Simulation summary

compound & symmetry & system & functional & remark & result & expt. \\
\hline
C20H17ClN2O4 & P1 & at 3 GPa & HSE06+D3(BJ) & - & calculated band gap 3.90 eV & - \\
ordered Cd$_{0.8}$Zn$_{0.2}$S & R3m & biaxially strained by +2.4% in the (0001) plane, cell otherwise fixed & PET-MAD-S 1.6 (machine-learned potential) & - & total energy per atom referenced to zero strain 11.48 meV per atom; mean biaxial stress (tension positive) 3.016 GPa & - \\
HfTiNbPb & P4mm & - & r²SCAN+SOC & - & electronic density of states near the Fermi level (within about 0.2 eV) 0.632 states/eV per atom; Fermi velocity averaged over the Fermi surface 3.813 10⁵ m/s & - \\
LaAu$_{2}$AgGa$_{2}$ & P-3m1 & - & DFT (PBEsol) & - & formation energy per atom -0.55 eV per atom & - \\
RbLiHgSe$_{2}$ & I-4m2 & - & HSE06 hybrid DFT & - & calculated E$_{g}$^dir 1.582 eV & - \\
CrNiSi & Pnma & spins up-down-up-down & DFT (PBEsol) & - & largest local magnetic moment (spin contribution) 1.373 μ_B; E − E(FM start) 78.94 meV per Cr atom; electronic density of states near the Fermi level (within about 0.4 eV) 1.069 states/eV per atom & - \\
C8H12O4 & P-1 & at 8 GPa & r²SCAN+D3(BJ) & - & volume per atom 6.4 Å^3/atom & C8H12O4 (P-1) at ambient pressure: volume = 8.83 Å³/atom (296 K, diffraction) \\
KMoOsO$_{6}$ & P312 & - & HSE06 hybrid DFT & - & calculated band gap 1.27 eV & - \\
MgSn$_{2}$O$_{3}$ & C2/m & (001)-plane biaxial strain: -1% & r²SCAN+D3(BJ) & - & volume per atom 16.3 Å^3/atom & - \\
Mg2Cd2S3Se & Cmm2 & - & HSE06 hybrid DFT & - & calculated band gap 2.87 eV & - \\
Au$_{3}$Ag$_{4}$ & Immm & - & EAM (force field) & - & lowest optical phonon frequency at Γ (imaginary shown as negative) 34.82 cm^-1 & - \\
LuBiO4 & P21/c & - & DFT (PBEsol) & - & bulk modulus K 114 GPa & - \\
ordered Cd$_{0.2}$Hg$_{0.8}$S & I-4 & - & Stillinger-Weber (force field) & - & lowest optical phonon frequency at Γ (imaginary shown as negative) 75.38 cm^-1 & - \\
Pt$_{2}$NiAgTi$_{8}$ & P2/m & - & DFT (PBEsol) & - & formation energy per atom -0.36 eV per atom & - \\
HfCo4Ge3 & I4/mmm & - & HSE06 hybrid DFT & doubtful: it relaxed to a cell whose proportions differ from the given one's by over 8% & magnetization M 0.48 Bohr magnetons per atom & - \\
Ta4SeS11 & Pm & -2% biaxial strain in the (010) plane & HSE06+D3(BJ) & - & calculated band gap 0.55 eV & - \\
La2PdCuO6 & R-3 & - & MACE-MPA-0 (machine-learned potential) & - & lowest optical phonon frequency at Γ (imaginary shown as negative) 54.60 cm^-1 & - \\
body-centered cubic Ta & - & - & r2SCAN meta-GGA & - & mass per unit volume 16.56 g/cc; ⟨d$_{NN}$⟩ 2.867 Å; lattice parameter a 3.311 Å; shortest Ta nearest-neighbor distance 2.867 Å & density = 16600 kg/m³ (at STP), a = 3.31 Å (bcc) \\
Sn$_{4}$SO$_{7}$ & R3 & - & BEEF-vdW & doubtful: it includes the strain energy of another functional's geometry & formation energy per atom -1.26 eV per atom & - \\
KNaPH & P3m1 & ε_[11-20] = +1.5%, uniaxial & HSE06 hybrid DFT & - & calculated E$_{g}$^dir 2.117 eV; directionally averaged hole effective mass (harmonic mean) 0.978 m_0; total energy per atom referenced to zero strain 0.550 meV per atom; uniaxial stress (tension positive) 0.573 GPa & - \\
Bi$_{2}$YS$_{4}$Cl & C2/m & P = 1 GPa & HSE06 hybrid DFT & - & calculated E$_{g}$^dir 2.790 eV & - \\
CuTa$_{2}$Sb$_{3}$ & P-4m2 & - & MACE-MPA-0 (machine-learned potential) & - & elastic stiffness constant C$_{44}$ 78.96 GPa; Poisson's ratio (Voigt–Reuss–Hill average) 0.288; longitudinal sound velocity v$_{l}$ (polycrystalline) 4.655 km s⁻¹; transverse wave speed c$_{T}$ in a polycrystalline solid 2.541 km s⁻¹; Debye temperature from elastic wave velocities 312.7 K & - \\
NiAs-type ScTe & - & (10-10)-plane biaxial strain: -1.5% & vdW-DF3-opt1 & - & volume per atom 24.5 Å^3/atom & - \\
TlMgSbBr$_{6}$ & P312 & - & DFT (PBEsol) & - & Debye temperature from elastic wave velocities 118.7 K & - \\
Mg$_{2}$Al & C2/c & - & EAM (force field) & - & bulk modulus K 46 GPa & - \\
Nb4GaC2 & R-3m & +2% uniaxial strain along [11-20] & DFT (PBEsol) & - & electronic density of states near the Fermi level (within about 0.2 eV) 0.414 states/eV per atom; total energy per atom referenced to zero strain 4.971 meV per atom; uniaxial stress (tension positive) 5.493 GPa & - \\
ordered AlSn$_{0.5}$Ge$_{0.5}$SbTe$_{4}$ & Pm & - & r²SCAN+rVV10 & - & ⟨d$_{NN}$⟩ (Al site, 6-fold coordination) 2.936 Å & - \\
MgMnO3 & Cmcm & on the lattice of MgVO3 & HSE06 hybrid DFT & - & magnetization M 0.60 Bohr magnetons per atom & - \\
Ta6C3N & R3 & - & PET-MAD-S 1.6 (machine-learned potential) & - & volume per atom 12.7 Å^3/atom & - \\
SrLaVO$_{4}$ & I4mm & - & PBEsol+DMFT & - & maximum PM-phase persistent d-shell moment 1.870 μ_B; largest equal-time local magnetic moment of any d shell 2.126 μ_B & - \\
CuInI$_{4}$ & C2/m & P = 4 GPa & r²SCAN+D3(BJ) & - & volume per atom 29.3 Å^3/atom & - \\
ordered In$_{0.75}$Al$_{0.25}$P$_{0.5}$Sb$_{0.5}$ & P3m1 & biaxially strained by +1% in the (10-10) plane, cell otherwise fixed & LAK & - & calculated band gap 0.00 eV & - \\